Calculated properties

Compound	Space group	Case	Method	Remark	Result	experimental value
GaAlN₂	P3m1	(101̄0) biaxial strain, ε = +0.5%	PBEsol	-	c-axis length 15.35 angstrom; crystallographic density D_x 4.710 g/cm³; average nearest-neighbor distance 1.916 angstrom; shortest N–neighbor distance in the first coordination shell 1.903 angstrom; longest center-to-vertex distance in the N coordination polyhedron 1.970 angstrom; out-of-plane strain normal to (101̄0) -0.317 %	-
Ti₂WMoS₈	P3m1	-	LDA	-	density of states within about 0.4 eV of the Fermi energy 0.224 states/eV per atom	-
LaBi₂FeO₆	R3	-	PET-OMat-S (machine-learned potential)	-	lowest zone-center optical phonon frequency (negative if imaginary) 75.56 1/cm	-
GeS	-	sheet, +2.4% uniaxial strain in its plane, at right angles to a shortest lattice vector	PET-OMAD-S (machine-learned potential)	without LO-TO splitting	top zone-centre optical mode 333 1/cm	-
B1 CsF	-	-	r²SCAN	-	shear modulus (VRH average) 10.50 GPa; Hill Young's modulus E_H 27.74 GPa; stiffness matrix element C11 51.77 GPa; stiffness matrix element C12 12.87 GPa; ν (Hill average) 0.321	shear modulus 9.61 GPa (NaCl structure, polycrystal, 298 K, Voigt-Reuss-Hill average of single-crystal constants, from single-crystal elastic constants), Young's modulus 25.41 GPa (NaCl structure, polycrystal, 298 K, Voigt-Reuss-Hill average of single-crystal constants, from single-crystal elastic constants), C11 44.06 GPa (NaCl structure), C12 13.8 GPa (NaCl structure), Poisson's ratio 0.318 (Voigt-Reuss-Hill average of Haussühl's measured elastic constants)
KInS2	R-3m	+0.75% biaxial strain in the (0001) plane	PBEsol	-	lowest zone-center optical phonon frequency (negative if imaginary) 95.80 1/cm; mean high-frequency relative permittivity 5.635; direction-averaged n(0) 2.374; Δn (n_e − n_o) -0.367	-
MgCd₃Zn₂O₆	Cm	(001) biaxial strain, ε = +0.8%	PBE	-	E_strain 0.734 meV per atom; mean biaxial stress (tension positive) 1.070 GPa	-
MoS₂	-	isolated sheet, in-plane strain: -1.2%, biaxial	PBE	-	average nearest-neighbor distance 2.404 angstrom; height difference Δz between the highest and lowest atoms 3.151 angstrom; shortest S–neighbor distance in the first coordination shell 2.404 angstrom; longest center-to-vertex distance in the S coordination polyhedron 2.404 angstrom	-